At the DFT-HSE06 level, the (010) surface plane of lead cadmium sulfide (Pb₅CdS₆) [C2/m] (12.3 Å thick) shows an E_vac − E_VBM of 4.97 eV.
According to vdW-DF, the (010) surface plane of potassium tantalum oxide [C2/c] (10.6 Å thick) has a computed minimum direct band gap of 3.328 eV. When bulk KTaO3 (Pm-3m) is measured, the smallest direct gap is 4.15 eV (295 K, spectroscopic ellipsometry).
According to DFT-r2SCAN, the (11-20) surface plane of magnesium copper arsenide (MgCuAs) [P3m1] (6.2 Å thick) has an E_vac − E_VBM of 4.78 eV.
At the DFT-PBEsol level, a thin (110)-oriented layer of Hf-Au-Ag compound HfAuAg (thickness ~8 Å, Cd replacing the outermost Ag atoms) shows an electron work function of 4.44 eV.
At the r2SCAN+rVV10 level, Mg12FePd11In4 [C2/m] shows an electronic density of states near the Fermi level (within about 0.4 eV) of 0.362 states/eV per atom, a spin polarization P close to the Fermi level of -4.48 % and a largest on-site spin moment of 2.842 Bohr magnetons.
According to DFT-HSE06, Hf₃TiMo₂C₄N₂ [C2] has an electronic density of states near the Fermi level (within about 0.4 eV) of 0.258 states/eV per atom.
At the DFT-HSE06 level, the (010) surface plane of Cd₃ZnSe₃Te [Cm] (6.4 Å thick) shows an E_vac − E_VBM of 6.22 eV.
At the DFT-HSE06 level, Au_Ag in MgAg₂SiTe₄ [I-42m] (1 of 8 replaced) shows a computed maximum gap around the Fermi energy of 1.284 eV and a computed highest occupied to lowest unoccupied eigenvalue gap of 1.284 eV.
At the HISS+SOC level, a thin (100)-oriented layer of cobalt digermanide (thickness ~7 Å, Ir replacing the outermost Co atoms) shows an electron work function of 4.97 eV.
At the DFT-PBEsol level, the Rh-Pt-Cu compound RhPtCu₂ [P4/mmm] shows an electronic density of states near the Fermi level (within about 0.4 eV) of 1.356 states/eV per atom.
According to Stillinger-Weber (force field), Cd5STe4 [Imm2] has a cell volume per atom of 31.9 Å³ per atom.
At the PET-OMAD-S (machine-learned potential) level, Baᵢ⁰ in barium copper sulfide (BaCu₃S₃) [R-3] (28 atoms per supercell, pure elements as reference) shows an E_f of -2.98 eV.